C12H4Br4O2 (P21/c): calculated and measured properties

### Volume
| source | value | notes |
|---|---|---|
| r2SCAN+rVV10 | 14.23 Å³/atom | calculated |
| PET-OMAD-S+D3(BJ) (machine-learned potential) | 13.63 Å³/atom | calculated |
| rVV10 | 14.28 Å³/atom | calculated |
| HSE06+D3(BJ) | 14.45 Å³/atom | calculated |
| r2SCAN+D3(BJ) | 14.41 Å³/atom | calculated |
| experiment | 14.55 Å³/atom | 100 K, diffraction |